When Ti substituting for Hf in Hf2NbC3 (space group P-3m1) (1 in 8) is calculated with vdW-DF-cx, the electronic DOS in a window of about ±0.4 eV centered on the Fermi energy is 0.260 states/eV per atom.
When a neutral vacant mercury site (site 1 of 3) in Zn2Hg3Se5 (space group Cm, monoclinic) (30-atom supercell) is calculated with hybrid DFT (HSE06), the calculated largest energy gap near the Fermi level is 0.585 eV and the calculated occupied-unoccupied gap is 0.000 eV.
We ran r2SCAN+SOC on Ti substituting for Sr in tetragonal SrHfO3 (space group I4/mcm) (1 in 8) and found that its net μ_spin per cell is 2 Bohr magnetons, its largest single-site spin moment (m_max) is 1.650 Bohr magnetons and its magnitude of the largest atomic orbital magnetic moment is 0.035 Bohr magnetons.
We ran DFT (r2SCAN) on the (100) surface of Pd3V2 (space group Cmcm, orthorhombic) (t_film = 13.5 Å) (remark: doubtful: the cells may be in different spin or electronic states, so their differences needn't come from the stated change) and found that its E_surf is 1.33 J/m^2.
When Sn2NbS4Se2 (space group C2/m, monoclinic) is calculated with r2SCAN+D3(BJ), the average spacing between neighboring layers is 5.959 Å.
We ran DFT (r2SCAN) on the (100) surface of RuZr2Ge2 (space group P4/mbm, tetragonal) (t_film = 16.1 Å) and found that its E_surf is 2.01 J/m^2.
We ran DFT (r2SCAN) on a substitutional lithium impurity at the magnesium site (site 1 of 2) in BiMgO3 (space group R3, rhombohedral) (substitution level 1/8) and found that its substitution energy E_sub is 2.89 eV.
When AgCo2Sc5 (space group Fmmm, orthorhombic) is calculated with r2SCAN+SOC, the electronic DOS in a window of about ±0.4 eV centered on the Fermi energy is 0.947 states/eV per atom.
We ran DFT (r2SCAN) on a substitutional molybdenum impurity at the aluminum site in rock-salt AlN (substitution level 1/27) and found that its net μ_spin per cell is 3 Bohr magnetons and its largest single-site spin moment (m_max) is 1.758 Bohr magnetons.
When a substitutional hafnium impurity at the tantalum site (site 1 of 2) in TaTiC (space group R3m, rhombohedral) (substitution level 1/8) is calculated with DFT (r2SCAN), the electronic DOS in a window of about ±0.4 eV centered on the Fermi energy is 0.588 states/eV per atom.
We ran DFT (PBEsol) on the (11-20) surface of PdSrAs (space group P63/mmc, hexagonal) (t_film = 8.5 Å) and found that its electronic DOS in a window of about ±0.2 eV centered on the Fermi energy is 0.871 states/eV per atom.
When a substitutional arsenic impurity at the phosphorus site (3-fold site) in NiRhP (space group P31m, trigonal) (substitution level 1/9) is calculated with HISS, the electronic DOS in a window of about ±0.4 eV centered on the Fermi energy is 0.247 states/eV per atom.
When the (100) surface of Pb4S3Se (space group Pmmn, orthorhombic) (t_film = 8.4 Å) is calculated with DFT (r2SCAN), the calculated band gap is 1.53 eV.
We ran DFT (r2SCAN) on the (110) surface of perite (BiPbO2Cl) (t_film = 5.1 Å) and found that its E_surf is 0.38 J/m^2.
We ran r2SCAN+SOC on a neutral Ti vacancy in TiTaGe (space group P31m) (27-atom cell, from the pure elements) (remark: doubtful: it includes the strain energy of another functional's geometry) and found that its defect formation enthalpy ΔHf is 1.33 eV.
When a substitutional nickel impurity at the zinc site in ZnHf3O (space group Cmcm, orthorhombic) (substitution level 1/6) is calculated with DFT (PBEsol), the electronic DOS in a window of about ±0.4 eV centered on the Fermi energy is 0.640 states/eV per atom.
When the (101) surface of MnCaSb2 (space group P4/nmm, tetragonal) (t_film = 4.0 Å) is calculated with DFT (r2SCAN) (remark: not the ground state), the electronic DOS in a window of about ±0.2 eV centered on the Fermi energy is 0.294 states/eV per atom and the largest single-site spin moment (m_max) is 3.746 Bohr magnetons.
We ran SevenNet-0 (machine-learned potential) on a neutral niobium-on-titanium antisite defect in Al2Nb5TiC4 (space group P-3m1, trigonal) (pure-element reservoirs, 48-atom supercell) and found that its defect formation enthalpy ΔHf is 0.67 eV.
When a substitutional phosphorus impurity at the bismuth site (5-fold site) in BiAt (space group C2/m, monoclinic) (substitution level 1/12) is calculated with PET-MAD-S 1.6+D3(BJ) (machine-learned potential), the substitution energy E_sub is 1.44 eV.
When Mg substituting for Hf in Hf2S (space group P63/mmc) (1 in 16) is calculated with DFT (r2SCAN), the cell length a is 3.376 Å, the c is 11.79 Å, the average bond length at the dopant site (3 nearest neighbors) is 2.692 Å and the relative change in mean atomic volume is 0.079 %.
When a substitutional silicon impurity at the germanium site in ZnCdGeO4 (space group I212121, orthorhombic) (substitution level 1/4) is calculated with DFT (r2SCAN), the cell length a is 6.937 Å, the b-axis length is 6.962 Å, the c is 7.549 Å, the average bond length at the dopant site (4 nearest neighbors) is 1.643 Å and the relative change in mean atomic volume is -1.109 %.
When a neutral vacant zinc site (next to 2 Rh and 10 Zn) in Zn7Rh (space group Fm-3m, cubic) (32-atom supercell) is calculated with DFT (r2SCAN), the electronic DOS in a window of about ±0.4 eV centered on the Fermi energy is 0.346 states/eV per atom.
When Li3TaO4 (space group P2/c) is calculated with DFT (r2SCAN), the calculated largest energy gap near the Fermi level is 5.134 eV and the calculated occupied-unoccupied gap is 5.134 eV. Experimentally, Li3TaO4 (alloy, Fm-3m) has a band gap of 4.65 eV.
We ran DFT (PBEsol) on a neutral F interstitial in RbCdIrCl6 (space group P312) (27-atom cell) and found that its net μ_spin per cell is 1 Bohr magnetons and its largest single-site spin moment (m_max) is 0.200 Bohr magnetons.
We ran DFT (PBEsol) on Ag3Co4Ru (space group P1, triclinic) and found that its electronic DOS in a window of about ±0.4 eV centered on the Fermi energy is 1.007 states/eV per atom, its DOS spin polarization near EF is -49.22 % and its largest single-site spin moment (m_max) is 1.762 Bohr magnetons.
We ran Stillinger-Weber (force field) on Zn3SeTe2 (space group P63mc, hexagonal) and found that its Hill-averaged shear modulus GH is 28.32 GPa, its modulus of elasticity (Hill average) is 74.79 GPa, its elastic constant C11 is 113.6 GPa, its elastic constant C12 is 55.32 GPa, its elastic constant C13 is 45.35 GPa and its elastic constant C33 is 107.5 GPa.
We ran GW (G₀W₀@r2SCAN) on the (110) surface of B4CO4 (space group I-4, tetragonal) (t_film = 8.1 Å) and found that its calculated direct band gap is 7.834 eV.
When Ga6Y2La (space group R-3m, rhombohedral) is calculated with DFT (r2SCAN), the D_calc is 6.199 g/cm^3, the mean nearest-neighbour distance is 2.696 Å, the cell length a is 7.310 Å, the c is 12.77 Å, the average bond length from La to its 12 closest atoms is 3.239 Å and the average bond length from Y to its 12 closest atoms is 3.233 Å.
When InMg3O (space group Pm-3m, cubic) is calculated with r2SCAN+D3(BJ), the electronic DOS in a window of about ±0.4 eV centered on the Fermi energy is 0.282 states/eV per atom.
We ran PET-OMat-S (machine-learned potential) on Al2NiRu2 (space group I4mm, tetragonal) and found that its softest optical mode frequency at q = 0 (negative if unstable) is 135.8 cm^-1.
We ran MACE-MPA-0 (machine-learned potential) on the (110) surface of Ti4AlSb (space group C2/m) (6.8 Å film) and found that its E_surf is 1.59 J/m^2.
When V3B2 (space group P4/mbm, tetragonal) is calculated with DFT-LDA, the electronic DOS in a window of about ±0.4 eV centered on the Fermi energy is 0.412 states/eV per atom.